tetragonal La3LuLi4O4 (No. 107); GGA-PBEsol; mean atomic volume 23.0 A^3/atom
orthorhombic SrPtSn3 (No. 42); PET-MAD-S 1.6 (machine-learned potential); highest phonon frequency at q = 0 for the cell used in the calculation 189.8 cm-1
Au5Ag (P-6m2); HSE; calculated band-gap energy 0.00 eV
defect chalcopyrite CdAl2S4; HSE; calculated band-gap energy 3.94 eV; vs measured: band gap = 3.82 eV (single crystal, 295 K, transmittance and reflectance)
BaAg2Sn3 (P6/mmm); optB88-vdW; formation energy from the elements -0.31 eV per atom
trigonal ordered Mg0.375Zn0.625S0.625Te0.375 (No. 156); M06-2X; calculated band-gap energy 3.75 eV
rhombohedral V2S3 (No. 167), at 2 GPa; GGA-PBEsol; mean atomic volume 14.7 A^3/atom
Cs2Ti2O5 (C2/m); r2SCAN-L (remark: doubtful); direction-averaged hole mass m_h (harmonic mean) 4.232 m_e